DFT results

chalcopyrite MgSiAs2 (I-42d) by r2SCAN with spin-orbit coupling => band gap with spin-orbit coupling in r2SCAN 1.45 eV [expt.: band gap = 1.83 eV]